Calculated properties

Crystal & Space group & System & measured & Functional & Remark & Volume [Å³ per atom] \\
\hline
Pb$_{3}$ZrNb$_{2}$O$_{9}$ & #35 & - & - & MACE-MPA-0 (machine-learned potential) & - & 14.6 \\
gallium(II) sulfide & #225 & - & GaS (P63/mmc): volume = 21.57 Å³/atom (diffraction) & PBEsol+D3 & - & 17.1 \\
YGa$_{6}$ & #221 & - & YGa6 (P4/nbm): volume = 19.07 Å³/atom (diffraction) & GGA-PBEsol & - & 28.5 \\
CoAuIn$_{4}$ & #166 & (10-10) biaxial strain, ε = +2.4% & - & rSCAN & - & 22.0 \\
InGa$_{5}$N$_{6}$ & #8 & - & - & GGA-PBE & - & 12.6 \\
chromium(VI) oxide & #40 & - & volume = 14.71 Å³/atom (diffraction) & LDA & - & 13.1 \\
Cd4MgTe5 & Imm2 & - & - & MACE-MPA-0 (machine-learned potential) & - & 36.4 \\
Co$_{2}$Pd$_{3}$Ni$_{3}$Ge$_{8}$ & #6 & (100) biaxial strain, ε = +1.6% & - & SevenNet-0 (machine-learned potential) & - & 14.7 \\
Ru$_{2}$PtCuAl$_{2}$ & #99 & - & - & SevenNet-0 (machine-learned potential) & not the ground state & 13.6 \\
HfO2 & P42/nmc & - & HfO2 (P21/c): volume = 11.53 Å³/atom (diffraction) & r²SCAN & - & 11.1 \\
Ni$_{2}$InSb & #225 & at a pressure of 6 GPa & - & MACE-MPA-0 (machine-learned potential) & - & 15.6 \\
tetragonal barium titanium oxide & - & (110) biaxial strain, ε = -2% & unstrained BaTiO3 (P4mm): volume = 12.85 Å³/atom (diffraction) & BLYP & doubtful: it relaxed to a cell whose proportions differ from the given one's by over 8% & 14.0 \\